Simulation summary

Compound, Symmetry, Case, Theory, Remark, Result, experiment
rock-salt YSb, No. 225, "(001)-oriented surface, film 12.2 angstroms in thickness", PBEsol, -, density of states within about 0.2 eV of the Fermi level 0.133 states/eV per atom, -
SnCdLi2Ge2, No. 160, "(11-20)-oriented surface, film 8.9 angstroms in thickness", PBEsol, -, work function 4.05 eV, -
Hf2ZrPb3O9, No. 38, -, rSCAN, -, mean electron mass 0.35 m_e, -
Ga3In3P2Sb4, No. 3, "point defect In_P (q = 0) (site 2 of 2), 24-atom cell, chemical potentials of the pure elements", PET-OMat-S (machine-learned potential), -, defect formation energy 1.28 eV, -
SnGe2, No. 164, "point defect P_Ge (next to 4 Ge), substituted fraction x = 1/16", PBEsol, -, density of states within about 0.4 eV of the Fermi level 0.152 states/eV per atom, -
In2GaP2As, P3m1, "Pb substituting for In (site 4 of 4), 1 in 12", PET-OMat-S (machine-learned potential), -, substitution energy 1.28 eV, -
Ba4Bi3, I-43d, "Pb substituting for Bi, 1 in 12", TPSS, doubtful: it includes the strain energy of another functional's geometry, substitution energy 1.23 eV, -
ordered BiSbSe0.5S2.5, -, two-dimensional structure, PBE, doubtful, ionization energy 6.08 eV, -
ordered Al0.5InGa0.5O3, No. 146, -, SevenNet-l3i5 (machine-learned potential), -, energy of formation -1.93 eV/atom, -
half-Heusler NiScSb, -, "point defect Vac_Ni (q = 0), 24-atom cell, chemical potentials of the pure elements", r2SCAN, -, defect formation energy 1.06 eV, -
Ag3Cd, P63/mmc, "(0001) surface, 9.6 Å film", PBEsol, -, work function 4.67 eV, -
ordered Na0.5Li0.5GeTaO5, No. 5, -, PBE, doubtful: it includes the strain energy of another functional's geometry, energy of formation -2.25 eV/atom, -
L12 Pt3Mn, No. 221, "point defect In_Mn, substituted fraction x = 1/8", PBE, -, substitution energy 0.10 eV, -
Al2GaB3N3P3, P31m, "(10-10) surface, 14.3 Å film", PBE+D3(BJ), -, ionization energy 5.05 eV, -
GaAlIn4Se6, -, two-dimensional structure, PBEsol, -, energy of formation -0.51 eV/atom, -
RuCoPt3Al5, Amm2, -, PBE, -, density of states within about 0.4 eV of the Fermi level 0.397 states/eV per atom; spin polarisation near the Fermi level 6.50 %; largest spin moment on one atom 0.487 μB, -
MgZn2Te3, Imm2, "(100) surface, 8.7 Å film", PBEsol, -, electron affinity 3.34 eV, -
ordered Zr0.5Hf0.5O2, No. 11, "point defect In_Zr, substituted fraction x = 1/4", PBEsol, -, lattice constant a 5.812 Å; lattice constant b 3.452 Å; lattice constant c 7.409 Å; mean distance from the doped site to its 7 nearest neighbours 2.219 Å; change in volume per atom 1.205 %, -
NaCl-type CaSe, -, "(001)-oriented surface, film 11.8 angstroms in thickness", PBE, -, ionization energy 4.82 eV, -
Ge-IV, -, "(110)-oriented surface, 7.4-Å-thick slab passivated with hydrogen", rSCAN, doubtful: it includes the strain energy of another functional's geometry, surface energy relative to the bulk and H2 molecules 0.310 J/m², -
monoclinic As2Se3, No. 14, "two-dimensional structure, 1 ML", r2SCAN+D3(BJ), -, mean distance to the nearest neighbour 2.397 Å; height between the outermost atoms 2.832 Å; lattice constant a 4.492 Å; lattice constant b 11.92 Å, -
NiTiSi4, No. 166, "(11-20)-oriented surface, film 7.3 angstroms in thickness", LDA, doubtful: it includes the strain energy of another functional's geometry, surface energy 1.77 J/m2, -
H4FeO2Cl2, C2/m, -, PBEsol+U, doubtful: it relaxed to a cell whose proportions differ from the given one's by over 8%, net moment 0.44 μB/atom, "saturation moment per atom = 0.4722 μB (in a saturating field, 4 K, static-field magnetization)"
rutile-type SiO2, -, "(110)-oriented surface, film 5.9 angstroms in thickness", PBEsol, -, mean distance to the nearest neighbour 1.703 Å; distance between the film's outermost nuclei 5.518 Å; shortest distance between two atoms 1.664 Å, -
defect chalcopyrite In2CdSe4, No. 82, -, HSE06, -, theoretical band gap 1.88 eV, "band gap = 1.3 eV (β, indirect, absorption edge)"
rock-salt PbTe, -, "(110)-oriented surface, film 4.6 angstroms in thickness", HSE06@PBE, -, ionization energy 4.85 eV, PbTe (Fm-3m): ionisation energy = 4.9 eV (photoemission threshold)
orthorhombic PtSi, -, "(001)-oriented surface, film 9.0 angstroms in thickness", PBE, -, surface energy 1.44 J/m2, -
ZnSiSb2, No. 160, "point defect Al_Si, substituted fraction x = 1/13", AM05, -, density of states within about 0.4 eV of the Fermi level 0.215 states/eV per atom, -
VTaP2, No. 44, -, PBE, doubtful, density of states within about 0.2 eV of the Fermi level 0.228 states/eV per atom, -
TiNbO4, Cmmm, "(100) surface, 6.6 Å film", PBEsol, -, density of states within about 0.2 eV of the Fermi level 0.461 states/eV per atom, -
ordered AlSe0.5S0.5, -, two-dimensional structure, PBEsol, doubtful, ionization energy 6.09 eV, -
SnPb4S2Te3, No. 12, "point defect S_Te (q = 0) (site 1 of 2), 30-atom cell, chemical potentials of the pure elements", SCAN, doubtful: it includes the strain energy of another functional's geometry, defect formation energy -0.47 eV, -